{"compound": "La12Co6In", "space_group": "Im-3", "method": "DFT (r2SCAN)", "volume [Å³ per atom]": 27.9}
{"compound": "Y2GeI2", "space_group": "P-3m1", "method": "r²SCAN+D4", "density [g/cm³]": 5.06, "energy above competing phases [meV/atom]": -57}
{"compound": "Cs5AuBi2", "space_group": "I4/mcm", "method": "r²SCAN+rVV10", "bulk modulus [GPa]": 11}
{"compound": "K2CuPd2O4", "space_group": "Cm", "method": "DFT (r2SCAN)", "magnetic moment [μB per atom]": 0.00}
{"compound": "Cs3MnO4", "space_group": "Imm2", "method": "r²SCAN+U", "density [g/cm³]": 4.58}
{"compound": "Co3Ge", "space_group": "P63/mmc", "method": "DFT (r2SCAN)", "remark": "the magnetic order is undecided", "largest atomic moment [μB]": 1.56, "magnetisation [T]": 1.13, "size of the spin polarisation at Fermi level [%]": 52, "lead of parallel spins over the best other order [meV per magnetic atom]": 1}
{"compound": "NbS2Cl2", "space_group": "C2/m", "expt.": "band gap 1.89 eV (single crystal, 298 K, indirect, optical absorption)", "method": "DFT (r2SCAN)", "theoretical band gap [eV]": 1.73}
{"compound": "Y3Mg2CoSi3", "space_group": "Amm2", "method": "DFT (r2SCAN)", "density [g/cm³]": 4.31, "energy above competing phases [meV/atom]": 65, "cohesive energy [eV/atom]": 4.44, "states at Fermi level [per eV per atom]": 0.20}
{"compound": "hexagonal MnFeP", "space_group": "P-62m", "method": "DFT (r2SCAN)", "magnetic moment [μB per atom]": 1.50}
{"compound": "Sb2C6AsF9", "space_group": "P1", "method": "r²SCAN+rVV10", "formation energy [eV per atom]": -1.61}
{"compound": "ScSbO4", "space_group": "P21/c", "method": "DFT-PBE", "volume [Å³ per atom]": 12.2}
{"compound": "GeAs", "space_group": "C2/m", "expt.": "band gap 0.8 eV (monoclinic layered, single crystal, 77 K, scanning tunnelling spectroscopy)", "method": "hybrid DFT (HSE06)", "theoretical band gap [eV]": 1.26}
{"compound": "KNiFeF6", "space_group": "R-3m", "method": "r²SCAN+U", "magnetic moment [μB per atom]": 0.00}
{"compound": "NdMg3", "space_group": "R-3m", "method": "DFT-PBE", "bulk modulus [GPa]": 37}
{"compound": "La2BeP4", "space_group": "I-42d", "method": "DFT (r2SCAN)", "magnetic moment [μB per atom]": 0.00}
{"compound": "KNaTl2Te4", "space_group": "I422", "method": "DFT (r2SCAN)", "density [g/cm³]": 5.98, "energy above competing phases [meV/atom]": 42, "cohesive energy [eV/atom]": 2.48}